Simulation summary

- MgCdZnTe3 (P3m1), -0.5% (0001) biaxial strain: PBE (remark: without LO-TO splitting) top zone-centre optical mode 257 cm-1
- LaScPb (I4/mmm): PET-OMAD-S (machine-learned potential) (remark: without LO-TO splitting) top zone-centre optical mode 192 cm-1
- VBGe2 (P3m1): PBEsol (remark: without LO-TO splitting) top zone-centre optical mode 483 cm-1
- AlGa2SbAs2 (P3m1): PBEsol (remark: without LO-TO splitting) top zone-centre optical mode 331 cm-1
- Cu5Al3 (P-6m2): SevenNet-l3i5 (machine-learned potential) (remark: without LO-TO splitting) top zone-centre optical mode 372 cm-1
- RhPtAl2 (P4/mmm), -0.75% biaxial strain in the (001) plane: PET-MAD-S 1.6 (machine-learned potential) (remark: without LO-TO splitting) top zone-centre optical mode 393 cm-1
- Ba2PCl (R-3m), +1.6% strain along the [11-20] axis, no transverse cell relaxation: PBEsol (remark: without LO-TO splitting) top zone-centre optical mode 218 cm-1
- PdSeS (Pca21), -1.5% (001) biaxial strain: rVV10 (remark: without LO-TO splitting) top zone-centre optical mode 352 cm-1
- TiO2-II (Pbcn), +1% uniaxial strain along [001], other dimensions held: r²SCAN (remark: without LO-TO splitting) top zone-centre optical mode 814 cm-1; vs lab value: unstrained TiO2 (rutile, P42/mnm): highest zone-centre phonon 826 cm⁻¹ (Raman)
- Cu3AuBr4 (I4/mmm): PET-OMAD-S (machine-learned potential) (remark: without LO-TO splitting) top zone-centre optical mode 181 cm-1
- MnFe2Co (P3m1): MACE-MPA-0 (machine-learned potential) (remark: without LO-TO splitting) top zone-centre optical mode 195 cm-1
- TiS2 (P-3m1): PBE+D3(BJ) (remark: without LO-TO splitting) top zone-centre optical mode 383 cm-1
- In2GaAs3 (I-4m2), constrained to the In2GaSb3 lattice: PBEsol (remark: without LO-TO splitting) top zone-centre optical mode 187 cm-1
- RuNiAl2 (P4/mmm), -0.5% uniaxial strain along [100]: PBEsol (remark: without LO-TO splitting) top zone-centre optical mode 386 cm-1
- B2 CoGa (Pm-3m), -2.4% axial strain in the [110] direction: PET-OMAD-S (machine-learned potential) (remark: without LO-TO splitting) top zone-centre optical mode 247 cm-1
- In3PSb2 (I-4m2), +1.5% biaxial strain in (001), no Poisson relaxation: PBE (remark: without LO-TO splitting) top zone-centre optical mode 250 cm-1